DFT results

Within HSE06, Cs3InGa2S6 [C2/c] is found to have a calculated minimum direct energy gap of 4.05 eV.
Na2GaAlSi2O8 [P-4] was studied in HSE06, where its calculated minimum direct energy gap equals 6.41 eV.
rhombohedral SnGeO3 [R-3] was studied in HSE06, where its calculated minimum direct energy gap equals 4.14 eV, its D_calc equals 4.92 g cm⁻³ and its formation energy with respect to competing phases equals -27 meV atom⁻¹.
langasite-type Ga2Ba3Ge4O14 was studied in r2SCAN, where its calculated minimum direct energy gap equals 3.27 eV.
orthorhombic Mo3Se2S4 [Cmcm] was studied in HSE06, where its calculated minimum direct energy gap equals 1.53 eV.
orthorhombic Al2CO [Pna21] was studied in r2SCAN, where its calculated minimum direct energy gap equals 3.80 eV.
CaCuP [P63/mmc] was studied in HSE06, where its calculated minimum direct energy gap equals 1.38 eV.
tetragonal GeSeF2 [I-4m2] was studied in HSE06, where its calculated minimum direct energy gap equals 0.82 eV.
orthorhombic GeSe [Pmmn] was studied in HSE06, where its calculated minimum direct energy gap equals 0.29 eV. When GeSe (orthorhombic layered, Pnma) is measured, the smallest direct gap is 1.21 eV (300 K, photoreflectance).
Within r²SCAN+D4, rhombohedral HfSeS [R3m] is found to have a calculated minimum direct energy gap of 1.92 eV.
Within HSE06, kyawthuite (BiSbO4) [C2/c] is found to have a calculated minimum direct energy gap of 4.40 eV, a D_calc of 8.26 g cm⁻³ and a formation energy with respect to competing phases of -68 meV atom⁻¹.
Within HSE06, monoclinic GaInZnO4 [P2/m] is found to have a calculated minimum direct energy gap of 3.36 eV, a D_calc of 6.38 g cm⁻³ and a formation energy with respect to competing phases of 11 meV atom⁻¹. In experiments on GaInZnO4 (R-3m), the band gap is 3.5 eV (single crystal). In experiments on GaInZnO4 (amorphous), the density is 5.9 g/cm³ (film, X-ray reflectivity).
Within HSE06, orthorhombic NaSbTe2 [Fdd2] is found to have a calculated minimum direct energy gap of 1.26 eV, a D_calc of 5.08 g cm⁻³ and a formation energy with respect to competing phases of -25 meV atom⁻¹. Experiment gives NaSbTe2 (alloy, Fm-3m) a band gap of 0.47 eV. Experiment gives NaSbTe2 (cubic, Fm-3m) a density of 5.24 g/cm³ (calculated from lattice parameters; quenched, metastable).
Within HSE06, monoclinic LiGe2As3 [Cc] is found to have a calculated minimum direct energy gap of 1.01 eV.
monoclinic NaIO2F2 [P2/c] was studied in HSE06, where its calculated minimum direct energy gap equals 5.76 eV.
Within r²SCAN+rVV10, tetragonal AlCuGe2As4 [I-4] is found to have a calculated minimum direct energy gap of 0.57 eV.